HISS+SOC gives Li3LuBr6 in R3, #146 a computed energy band gap of 6.14 eV.
PET-OMAD-S (machine-learned potential) predicts that Ga4PAs2Sb in P-42m has a lowest optical-branch frequency at the BZ center (negative for an imaginary mode) of 69.27 1/cm, a lattice thermal conductivity at 300 K, averaged over x, y and z of 21.55 W m-1 K-1, a lattice thermal conductivity perpendicular to the c axis at 300 K of 20.94 W m-1 K-1, a lattice contribution to the c-axis thermal conductivity at 300 K of 22.79 W m-1 K-1 and an isotopically pure lattice thermal conductivity κ_pure at 300 K, averaged over x, y and z of 21.91 W m-1 K-1.
HSEsol predicts that In2GaNSb2 in P3m1, #156 (+3% biaxial strain in (11-20), no Poisson relaxation) has a DOS within ~0.2 eV of EF of 0.136 states/eV per atom.
HSE06 gives MnGaSi in I4/mmm (-1% biaxial strain in the (001) plane) a computed energy band gap of 0.00 eV.
rSCAN gives inverse perovskite Ca3SnO (ε_biax = -0.75% in the (111) plane) (remark: doubtful: the gap is so narrow that the bands may be crossed or inverted) a computed energy band gap of 0.05 eV.
BEEF-vdW gives PbSnZn2Te4 in I-4, #82 a formation enthalpy of -0.27 eV atom⁻¹.
r2SCAN predicts that Nb3Zn2In in P4/mmm, #123 (in the Hf3Zn2In lattice) has a mean nearest-neighbour (NN) spacing of 2.901 angstrom and an average Nb-site bond length (12 nearest neighbors) of 2.994 angstrom.
HSE06 predicts that CoMoCu in P4/nmm, #129 (in the TiMoCu lattice) has a computed energy band gap of 0.00 eV.
PET-OMAD-S (machine-learned potential) predicts that RbBaAs in F-43m has a bulk modulus K of 16 GPa.
DSH gives MgZnO2 in I41/amd, #141 (ε_biax = -0.75% in the (001) plane) a computed direct band gap of 5.825 eV. Measurements on MgZnO2 (alloy, P63mc) find a band gap of 4.5 eV (film).
GFN1-xTB (tight binding) gives PbTi2O5 in Pmmn (at 4.5 GPa) a volume per atom of 10.3 Å3/atom.
AM05 predicts that AcAg2BSeS3 in P1, #1 (remark: doubtful: it includes the strain energy of another functional's geometry) has a formation enthalpy of -0.79 eV atom⁻¹.